Calculated properties

crystal  space group  case  method  result  observed
GeSi₄C₅  P3m1, #156  under biaxial strain of +0.5% in the (0001) plane  PBEsol  calculated energy gap 1.31 eV  -
Mn₃Ge  P6₃/mmc, #194  -  PBE  ΔEf -0.07 eV/atom  -
ScInO3  R3c  -1% biaxial strain in the (10-10) plane  RPBE  atomic volume 12.9 Å³/atom  -
zinc-blende BP  F-43m  +1.5% biaxial strain in the (001) plane  GW (G0W0@PBE)  calculated minimum direct band gap 4.089 eV  BP (F-43m): smallest direct gap = 4.25 eV (film, photo- and electroreflectance)